DFT results

Calculations on tetragonal platinum monosulfide with PBEsol yield a calculated smallest direct gap of 0.456 eV. As measured, it has a band gap of 0.64 eV (tetragonal, B17, polycrystal, thermal gap, p-type).
With PBE, we obtain for magnesium metagermanate in R-3c a calculated smallest direct gap of 2.372 eV. As measured, MgGeO3 (Pbca) has an optical gap of 5.68 eV (polycrystal, 295 K, diffuse reflectance).